Computed values

InAgSiSe₄ (110) surface in I4̄, tetragonal, a half-occupied layer of Se termination above In and, on the other side, a half-occupied layer of Se termination above Se and AgSi by r²SCAN+rVV10 -> surface energy γ̄ (mean of top and bottom surfaces) 0.75 J/m^2, directionally averaged mean tensile surface stress f 0.3 N/m
AgMg2InTe4 in I-42m, Al on Mg's site, in the growth that favours it most by r²SCAN+rVV10 with HSE06 band edges (remark: further charges may be stable) -> formation energy at the VBM for charge state +1 -0.81 eV, formation energy at the VBM for charge state -1 3.23 eV
SnₓHf₁₋ₓSe₂ (x = 0.889) in P3̄m1, trigonal, random solid solution by r²SCAN+rVV10 -> V/N 26.3 A^3/atom
CuLaSi in P6₃/mmc, hexagonal, neutral Si vacancy, Si-rich limit by r2SCAN -> energy of formation with atoms fixed at their unrelaxed positions 2.81 eV, net magnetic moment change Δμ 0.0 μ_B
Al₂Sr₃P₄ (001) surface in C2/c, monoclinic, a half-occupied layer of Sr termination above AlP, from the bulk band edges by r2SCAN -> E_vac − E_CBM 2.04 eV
type-I clathrate Si (100) surface in Pm3̄n, cubic, a half-occupied layer of Si termination above 2 Si, from the bulk band edges by HSE06 -> E_vac − E_CBM 3.93 eV; vs expt.: Si (Fd-3m): electron affinity 3.83 eV ((100) face, angle-resolved UPS)
β-Si₃N₄, Hf dopant on a Si site next to a C dopant on a Si site by PBE0 -> (+1/0) donor level above the valence band 1.09 eV, (0/−1) acceptor level above the valence band 3.89 eV, (−1/−2) double acceptor level above the valence band 4.29 eV, (−2/−3) triple acceptor level above the valence band 5.08 eV
La₂TeF₄ (101̄4) surface in R3̄m, rhombohedral, F termination above F and La by r2SCAN -> specific surface energy 0.64 J/m^2
Pb0.938Cr0.062S in Fm-3m, random alloy by r²SCAN+rVV10 -> E_form -0.66 eV atom⁻¹
Ru₇Sr₂O₁₈ in P1̄, triclinic, neutral O vacancy, 2i site at (0.32, 0.52, 0.48), O-rich conditions by r2SCAN -> energy of formation with atoms fixed at their unrelaxed positions 3.26 eV, net magnetic moment change Δμ 0.1 μ_B
ScSi₁₋ₓGaₓ (x = 0.767) in Cmcm, orthorhombic, random solid solution by r2SCAN -> ΔH_mix -2.5 meV per atom, interaction parameter Ω -0.028 eV per shared site, net spin magnetic moment per atom 0.03 μB per atom, calculated density 4.47 g/cm3, (V − V_Vegard)/V_Vegard 0.1 %
PtYSi (100) surface in Pnma, orthorhombic, a half-occupied layer of Y termination above Si, Pt, Pt, Si and 2 Y by r2SCAN -> specific surface energy 1.67 J/m^2